Computed values

Calculations on TiZrPSe₂ (P2/m) with HSE12s yield a density of states N(E) averaged over approximately E_F ± 0.4 eV of 0.300 states/eV per atom. Calculations on CdV2O4 (Fd-3m) with r2SCAN+rVV10 (remark: not the ground state) yield a mean atomic volume of 11.5 Å³ per atom. In experiments on it, the volume is 11.74 Å³/atom (diffraction).